{"compound": "CsIn3O5", "space_group": "Pnma", "method": "r2SCAN", "hydrogenic donor ionization energy ED [meV]": 28.3, "donor Bohr radius [Å]": 18.9, "ε_static (point-charge screening)": 13.5}
{"compound": "BiSbTe3", "space_group": "R3m", "system": "(0001) surface", "method": "r2SCAN+rVV10", "E_surf [J/m2]": 0.16}
{"compound": "Cu3Si", "space_group": "P63/mmc", "method": "r2SCAN", "remark": "−0.05 eV on another face", "Ead of H using r²SCAN [eV]": -0.268}
{"compound": "(110)-oriented Y15ScAu16 surface", "space_group": "Fm-3m", "method": "PBEsol", "E_surf [J/m2]": 1.11}
{"compound": "Ba3Sc2O5Te", "space_group": "P4/mmm", "method": "r2SCAN", "E_f [eV atom⁻¹]": -3.21}
{"compound": "Mg2GeO4", "space_group": "Imma", "method": "r2SCAN+rVV10", "computed energy band gap [eV]": 3.79, "lab value": "Mg2GeO4 (spinel, Fd-3m): optical gap = 5.1 eV (film, spectroscopic ellipsometry)"}
{"compound": "Cu2MoO4", "space_group": "P-1", "method": "HSE06", "computed energy band gap [eV]": 1.78}
{"compound": "RuIr", "space_group": "P-6m2", "method": "r2SCAN", "mass density [g/cm³]": 17.58, "formation energy with respect to competing phases [meV/atom]": 21, "cohesive energy [eV atom⁻¹]": 6.74, "density of states at the Fermi level [per eV per atom]": 0.88}
{"compound": "Y5Ir2Te2", "space_group": "Cmce", "method": "r2SCAN+rVV10", "mass density [g/cm³]": 7.74, "formation energy with respect to competing phases [meV/atom]": 12, "cohesive energy [eV atom⁻¹]": 5.84, "density of states at the Fermi level [per eV per atom]": 0.46}
{"compound": "ilmenite-type calcium stannate", "method": "r2SCAN+rVV10", "net magnetization [μB per atom]": 0.00}
{"compound": "Pd4GeSb", "space_group": "Pnma", "method": "r2SCAN", "volume [A^3/atom]": 16.3}
{"compound": "Mg16HfSn15O48", "space_group": "R3", "method": "r2SCANh", "computed energy band gap [eV]": 4.56}
{"compound": "(11-2)-oriented Hf4CuGe4 surface", "space_group": "C2/m", "method": "PET-MAD, on structures that it relaxed and DFT didn't", "remark": "on (11−2), O next to Hf, H to Ge and Hf", "ΔE‡(H2O* dissociation, MLIP//MLIP) [eV]": 0.62, "transition-state energy ETS for dissociative adsorption of H2O (ML force field for both relaxation and energies) [eV]": -0.50}
{"compound": "Sc2InS4", "space_group": "Fd-3m", "method": "r2SCAN", "shear modulus G [GPa]": 20, "modulus of elasticity [GPa]": 54}
{"compound": "Mg4O(AsO4)2", "space_group": "P21/c", "method": "r2SCAN", "computed energy band gap [eV]": 4.18}
{"compound": "(103)-oriented Ta2Ru surface", "space_group": "I4/mmm", "method": "r2SCAN", "E_surf [J/m2]": 2.49}
{"compound": "YB6 (yttrium hexaboride)", "space_group": "Pm-3m", "method": "r2SCAN", "mass density [g/cm³]": 3.73, "formation energy with respect to competing phases [meV/atom]": 13, "cohesive energy [eV atom⁻¹]": 6.36, "density of states at the Fermi level [per eV per atom]": 0.11, "lab value": "density = 3.67 g/cm³ (CaB6 type)"}
{"compound": "Y3Si5ON9", "space_group": "Pbcm", "method": "a learned potential, on slabs that it relaxed and DFT didn't", "area-weighted surface energy of the Wulff shape (MLIP-relaxed slabs, no DFT relaxation) [J/m2]": 2.41, "fractional contribution of the dominant facet family to the Wulff surface area, using MLFF-relaxed rather than DFT-relaxed slabs [%]": 22, "equilibrium crystal shape (ECS) flatness (slabs relaxed by ML potential, not DFT)": 1.007, "elongation of the Wulff construction from slabs optimized with a machine learning interatomic potential but not with DFT": 1.04, "sphericity of the equilibrium crystal shape from slabs relaxed with a machine-learning potential rather than DFT": 0.96}
{"compound": "HoTl", "space_group": "Pm-3m", "method": "r2SCAN", "remark": "4f moments left out", "net magnetization [μB per atom]": 0.00}
{"compound": "MgCoAl4", "space_group": "Cmcm", "method": "r2SCAN", "compression modulus [GPa]": 89}
{"compound": "Nb2CuSi2", "space_group": "Immm", "system": "(121) surface", "method": "RPBE", "remark": "on (121), O next to Nb, H to Cu and Nb", "RPBE energy barrier for dissociative chemisorption of H2O(g) [eV]": 0.03, "dissociation barrier of adsorbed H2O (RPBE) [eV]": 0.64, "transition-state energy ETS for dissociative adsorption of H2O with the RPBE functional [eV]": 0.03, "RPBE dissociative adsorption energy of H2O (adjacent fragments) [eV]": -0.83}
{"compound": "Ni7PdSi8", "space_group": "P-1", "system": "(-111) surface", "method": "r2SCAN", "Ead of H using r²SCAN [eV]": -0.632, "r²SCAN adsorption energy of CO [eV]": -1.47, "difference in adsorption energy (H minus CO) at the r2SCAN level [eV]": 0.84}
{"compound": "Rb2NaYI6", "space_group": "Fm-3m", "method": "r2SCAN+rVV10", "net magnetization [μB per atom]": 0.00}
{"compound": "CaAl2O4 (monocalcium aluminate)", "space_group": "P21/m", "system": "compare: mixture", "method": "LDA", "DFT-LDA atomic volume [A^3/atom]": 9.99, "E_form calculated within the LDA [eV atom⁻¹]": -3.437, "lab value": "CaAl2O4 (P21/c): volume = 12.73 Å³/atom (diffraction); CaAl2O4 (amorphous): formation enthalpy = -545 kcal/mol (298 K, glass)"}